DFT results

According to r2SCAN, rhombohedral HfTiNi2Si2 [R3m] has a formation enthalpy of -0.83 eV/atom.
According to optB88-vdW, the (11-20) trigonal AgAlSe2 surface [P3m1] (3.7 Å slab) (remark: doubtful: it includes the strain energy of another functional's geometry) has a specific surface energy of 0.16 J/m².
At the HSE06 level, substitutional Zn on the Sn site in cubic Ti3Sn [Pm-3m] (1 of 8 replaced) shows a substitutional energy of 1.11 eV.
According to HSE06, the (001) monoclinic KHfO3 surface [C2/c] (8.3 Å slab) has a computed minimum direct band gap of 4.536 eV.
At the HSE06 level, a neutral Al antisite on the Zn site in tetragonal BaZnGa2Al [I-4m2] (25-atom supercell, elemental reference states) (remark: doubtful: it includes the strain energy of another functional's geometry) shows an energy of formation of -0.21 eV.
At the PBEsol level, substitutional F on the N site in hexagonal Nb2WCN2 [P-6m2] (1 of 8 replaced) shows a substitutional energy of 2.00 eV.
According to HSE06, substitutional Pb on the Sb site (site 2 of 3) in monoclinic Ge2BiSb3Te8 [Cm] (1 of 9 replaced) has a computed max. energy gap near E_F of 0.279 eV and a computed highest occupied to lowest unoccupied eigenvalue gap of 0.000 eV.
According to PET-OMAD-S (machine-learned potential), triclinic BeCdSn4Zn2Te8 [P-1] has a compression modulus of 51 GPa.
At the r2SCAN level, rhombohedral MgCr5Te6Se2 [R3m] (remark: doubtful: the average over energy may be far from the value at the Fermi level itself, and can even change the other way) shows a mean density of states in a window of roughly ±0.4 eV centred on E_F of 0.260 states/eV per atom.
According to LDA (VWN), a free-standing 2D crystal of WMoTe2SSe (remark: doubtful: it includes the strain energy of another functional's geometry) has a mixing enthalpy ΔH_mix with respect to WMoS3Se and WMoTe3Se in the same 2D structure of 4.435 meV atom⁻¹.
At the WC level, the (100) orthorhombic WAlO4 surface [Cmmm] (12.7 Å slab) shows a mean density of states in a window of roughly ±0.2 eV centred on E_F of 0.131 states/eV per atom.
At the TM level, the (100) monoclinic PtPd6Ag2 surface [C2/m] (4.1 Å slab) (remark: doubtful: it includes the strain energy of another functional's geometry) shows a specific surface energy of 1.98 J/m².
At the rVV10 level, substitutional Bi on the Hf site in orthorhombic HfTe5 [Cmcm] (1 of 6 replaced) shows a computed highest occupied to lowest unoccupied eigenvalue gap of 0.000 eV.
At the PET-OMAD-S (machine-learned potential) level, substitutional Nb on the Ta site in tetragonal TaW7 [P4/mmm] (1 of 4 replaced) shows a substitutional energy of 0.12 eV.
At the PBEsol level, monoclinic Ag3Co3Al2 [Pm] shows a computed E_g of 0.00 eV.
At the BLYP level, trigonal PtAg2 [P-3m1] (remark: doubtful: it includes the strain energy of another functional's geometry) shows a formation enthalpy of 0.02 eV/atom.
At the r2SCAN level, substitutional vanadium on the Mg site in rock-salt MgSe [Fm-3m] (1 of 16 replaced) shows an a-axis lattice constant of 5.456 Å, an average distance from the impurity site to the 6 nearest atoms of 2.700 Å and a lattice volume change on a per-atom basis of -0.456 %.
At the PBEsol level, triclinic TlSbS2 shows a V/N of 25.7 Å^3/atom. Measurements on TlSbS2 (P-1) find a volume of 26.66 Å³/atom (diffraction).
At the WC level, the (10-10) surface of Y3As2Bi [P-3m1] (7.2 Å film) (remark: doubtful: it includes the strain energy of another functional's geometry) shows a specific surface energy of 1.60 J/m².
At the TASK level, the (010) surface of LuHOSe [P21/m] (7.8 Å film) shows an ionization potential (IP) of 5.11 eV.
At the PBEsol+DMFT level, Mg substituting for In (site 2 of 2) in CoIn [P6/mmm] (1 in 18) shows a maximum long-time d-shell magnetic moment in the paramagnetic phase of 0.696 μB and a largest equal-time local magnetic moment of any d shell of 1.506 μB.
At the GW (G₀W₀@HSE06) level, monoclinic Ge8Se2TeS5 [Cm] (remark: doubtful) shows a computed E_g of 0.44 eV.
At the HISS level, monoclinic Ta2Mo3S5Se5 [Cm] shows a mean density of states in a window of roughly ±0.4 eV centred on E_F of 0.241 states/eV per atom.
At the LDA level, tetragonal YSc6Se7S [P-4m2] (intermediate pair configuration) shows a mean density of states in a window of roughly ±0.4 eV centred on E_F of 0.511 states/eV per atom.
At the PBEsol level, the (001) cubic MnSb2 surface [Pa-3] (6.5 Å slab) shows a mean NN distance of 2.646 Å, a z_max − z_min of the slab's atomic positions of 3.278 Å and a shortest nearest-neighbor distance of 2.646 Å.
According to OFR2, the neutral Zn vacancy (site 4 of 7) in triclinic CaPdZn11 [P-1] (26 atoms per supercell) has a mean density of states in a window of roughly ±0.4 eV centred on E_F of 0.341 states/eV per atom.
According to mBEEF, monoclinic Ba2Mg2ScBi4 [C2/m] has a mean density of states in a window of roughly ±0.2 eV centred on E_F of 0.230 states/eV per atom.
At the r2SCAN level, a (0001) film of Co2AlGe2 (about 9 Å thick (on the ordered crystal's own axes), with Si for the outermost Ge) shows a work function Φ of 5.03 eV.
At the PET-OMat-S+D3(BJ) (machine-learned potential) level, the (001) surface of ZnSb2 [P43212] (10.5 Å film) shows a specific surface energy of 0.42 J/m².
At the PBEsol level, a neutral As interstitial in rhombohedral AgAsO3 [R-3] (30-atom supercell, elemental reference states) shows an energy of formation of 2.46 eV.
According to MS-B86bl, substitutional Au on the Rh site (site 1 of 3) in tetragonal La2Rh4Ge3Si [P-4m2] (1 of 16 replaced) has a mean density of states in a window of roughly ±0.4 eV centred on E_F of 0.610 states/eV per atom.
At the HSE06 level, monoclinic Bi3SbO6 [Pc] (remark: doubtful: it includes the strain energy of another functional's geometry) shows an E_mix (ref. Bi2O3 and Sb2O3, both P21/c) of 7.458 meV atom⁻¹.